Calculated properties

Task: estimate the r²SCAN+rVV10 result for FeWO4Cl in P4/nmm (remark: not the ground state).
Answer: volume 16.7 Å³ per atom

Q: What does PET-OMat-S (machine-learned potential) give for Ag2Au2Sn in Cm?
A: The volume is 19.1 Å³ per atom.

Task: estimate the MACE-MPA-0 (machine-learned potential) result for La3AlGa4SnO14 in P3.
Answer: volume 13.6 Å³ per atom

Task: estimate the r2SCAN result for Co8Fe4SiGe3 in Pm-3m.
Answer: volume 11.5 Å³ per atom

Task: estimate the HSE06 result for YHfIr2 in Immm.
Answer: volume 18.4 Å³ per atom

Task: estimate the PET-OMat-S (machine-learned potential) result for PdTl2 in I4/mcm.
Answer: volume 23.7 Å³ per atom
Measurements on PdTl2 (I4/mcm) find a volume of 21.58 Å³/atom (diffraction).

Q: What does EAM (force field) give for Al2Mo5 in R-3m?
A: The volume is 16.2 Å³ per atom.

Task: estimate the PBEsol result for Y2SiS in I4_1/amd.
Answer: volume 22.2 Å³ per atom